Crystal & Space group & System & Method & Remark & Result & measured \\
\hline
RuLaCa$_{2}$O$_{6}$ & R$\bar{3}$, no. 148 & on the lattice of Sr2LaRuO6 & AM05 & - & theoretical band gap E$_{g}$ 0.3 eV & - \\
ReMoS$_{3}$Se & P3m1, no. 156 & +1.5% biaxial strain in the (0001) plane & PBE+D3(BJ) & - & ε$_{⊥}$ (normal to the (0001) plane) -1.227 % & - \\
SnCuO$_{2}$ & P4mm, no. 99 & -3% uniaxial strain along [100] & PBE+D3(BJ) & - & c-axis length 4.113 angstrom; crystallographic density D$_{x}$ 5.916 g/cc; average nearest-neighbour interatomic distance 2.013 angstrom; shortest center-to-vertex distance in the Sn coordination polyhedron 2.240 angstrom; longest Sn bond length in the first coordination shell 2.269 angstrom; average lateral strain 1.475 % & - \\
zinc-blende ZnSe & F$\bar{4}$3m, no. 216 & -1% biaxial strain in the (001) plane & DFT-PBEsol & - & crystallographic density D$_{x}$ 5.394 g/cc; average nearest-neighbour interatomic distance 2.435 angstrom; shortest center-to-vertex distance in the Zn coordination polyhedron 2.435 angstrom; longest Zn bond length in the first coordination shell 2.435 angstrom; ε$_{⊥}$ (normal to the (001) plane) 1.199 % & unstrained ZnSe (zincblende, F-43m): density 5.262 g/cm³ \\
TiCo$_{2}$RuSi$_{4}$ & R$\bar{3}$m, no. 166 & - & SevenNet-0 (machine-learned potential) & - & lowest q = 0 optical phonon frequency ν$_{opt}$ (minus sign if imaginary) 123.7 cm⁻¹ & - \\
AuKC$_{2}$N$_{2}$ & R$\bar{3}$, no. 148 & - & DFT-PBE & - & E$_{form}$ -0.2 eV per atom & - \\
anti-Ruddlesden–Popper Bi$_{2}$Ca$_{4}$O & - & - & r2SCAN+D3(BJ) & - & theoretical direct gap E$_{g}$,dir 1.468 eV & - \\
ReSSe & P$\bar{3}$m1, no. 164 & - & PBE+D3(BJ) & - & compression modulus 54 GPa & - \\
hexagonal cadmium sulphide & - & - & HSE06@PBE & - & theoretical band gap E$_{g}$ 2.1 eV & band gap 2.4 eV (greenockite) \\
MgTiO3 & P4mm & - & rev-vdW-DF2 & doubtful & CBM effective mass 1.01 m_0 & - \\
TaNbN2 & Imm2 & -3% biaxial strain in the (100) plane & DFT-PBE & - & electronic density of states near the Fermi level (within about 0.2 eV) 0.074 states/eV per atom & - \\
Ga$_{2}$AlLi$_{2}$As & P3m1, no. 156 & +3% biaxial strain in the (10-10) plane & DFT-PBEsol & - & electronic density of states near the Fermi level (within about 0.2 eV) 0.208 states/eV per atom; average of the two in-plane principal stresses (tension taken as positive) 2.508 GPa & - \\
WSe$_{2}$ (tungsten diselenide) & - & 2D slab, +1% biaxial strain in its plane & rSCAN & - & ΔE vs. the undeformed cell 2.780 meV/atom; mean in-plane stress (σ$_{xx}$ + σ$_{yy}$)/2 (negative in compression) 1.506 N/m & - \\
Fe (iron) & Im$\bar{3}$m, no. 229 & +0.8% biaxial strain in the (001) plane & DFT-PBEsol & - & net magnetization 2.1 μB per atom & unstrained Fe (bcc, Im-3m): saturation moment per atom 2.2 μB \\
Ga$_{2}$HgPb$_{2}$O$_{6}$ & R$\bar{3}$m, no. 166 & - & MACE-MPA-0 (machine-learned potential) & - & average volume per atom 18 Å³/atom & - \\
WTaN$_{2}$ & P3m1, no. 156 & +2% biaxial strain in the (11-20) plane & DFT-PBE & - & ε$_{⊥}$ (normal to the (11$\bar{2}$0) plane) -2.916 % & - \\
high quartz (silicon dioxide) & - & -1% biaxial strain in the (0001) plane & WC & - & theoretical direct gap E$_{g}$,dir 5.925 eV & unstrained SiO2 (P42/mnm): optical gap 8.75 eV (single crystal, 290 K, optical absorption threshold) \\
SnGeSiN$_{4}$ & Cm, no. 8 & - & PBE0@PBE & - & theoretical band gap E$_{g}$ 3.0 eV & - \\
ZnCdS$_{2}$ & R3m, no. 160 & - & PET-MAD-S 1.6 (machine-learned potential) & - & lowest q = 0 optical phonon frequency ν$_{opt}$ (minus sign if imaginary) 52.95 cm⁻¹ & - \\
NaBiO$_{3}$ (sodium bismuthate(V)) & R3c, no. 161 & on the lattice of NaNbO3 & DFT-PBEsol & - & elastic stiffness constant C$_{33}$ 192.5 GPa; elastic stiffness constant C$_{44}$ 65.94 GPa; ν$_{H}$ 0.338; longitudinal sound speed in the polycrystalline material 5.481 km/s; transverse elastic wave velocity in the polycrystal 2.711 km/s; Debye temperature Θ$_{D}$ from the average sound velocity 396.6 K & - \\
VSnN$_{2}$F$_{2}$ & Pm, no. 6 & - & PET-OMat-S (machine-learned potential) & - & compression modulus 163 GPa & - \\
SnGe$_{7}$Se$_{8}$ & Cm, no. 8 & +2.4% biaxial strain in the (001) plane & rVV10 & - & theoretical direct gap E$_{g}$,dir 0.934 eV & - \\
TiHfPb$_{2}$O$_{6}$ & Pmm2, no. 25 & - & DFT-PBEsol & - & unit cell dimension a 4.015 angstrom; unit-cell edge length b 7.935 angstrom; c-axis length 4.179 angstrom; crystallographic density D$_{x}$ 9.190 g/cc; average nearest-neighbour interatomic distance 2.042 angstrom; shortest center-to-vertex distance in the Ti coordination polyhedron 1.774 angstrom & - \\
Co3Cu2 & P3m1 & -1% biaxial strain in the (0001) plane & MEAM (force field) & - & average volume per atom 11 Å³/atom & - \\
Ni$_{3}$CdO$_{4}$ & Pm$\bar{3}$m, no. 221 & +0.5% uniaxial strain along [111] & DFT (LDA) & doubtful & net magnetization 0.0 μB per atom & - \\
Mo$_{5}$Ti$_{3}$CN$_{7}$ & Cm, no. 8 & +1.2% biaxial strain in the (010) plane & PET-OMAD-S (machine-learned potential) & - & ΔE vs. the undeformed cell 5.890 meV/atom; average of the two in-plane principal stresses (tension taken as positive) 7.826 GPa & - \\
VTa$_{3}$O$_{10}$ & Pm, no. 6 & -1% uniaxial strain along [010] & PET-OMat-S (machine-learned potential) & - & ΔE vs. the undeformed cell 0.989 meV/atom; uniaxial stress (tension positive) -2.265 GPa & - \\
GdMnInO4 & I4mm & on the lattice of GdCuInO4 & DFT-PBEsol & - & theoretical band gap E$_{g}$ 0.0 eV & - \\
cubic Laves phase NaAu$_{2}$ & - & - & revPBE & - & electronic density of states near the Fermi level (within about 0.2 eV) 0.262 states/eV per atom & - \\
Co$_{2}$PBr & P3m1, no. 156 & - & rev-vdW-DF2 & doubtful & electronic density of states near the Fermi level (within about 0.2 eV) 0.501 states/eV per atom; spin polarization near the Fermi level -19.04 % & - \\
Al$_{2}$GaAs$_{3}$ & I$\bar{4}$m2, no. 119 & +2% uniaxial strain along [001], other dimensions held & TASK & - & directional harmonic mean hole mass ⟨1/m$_{h}$*⟩⁻¹ 0.246 m_0 & - \\
W$_{3}$ZrSi$_{2}$Ge$_{2}$ & Pmm2, no. 25 & on the lattice of ZrTi3Si2Ge2 & DFT-r2SCAN & - & electronic density of states near the Fermi level (within about 0.2 eV) 0.648 states/eV per atom & - \\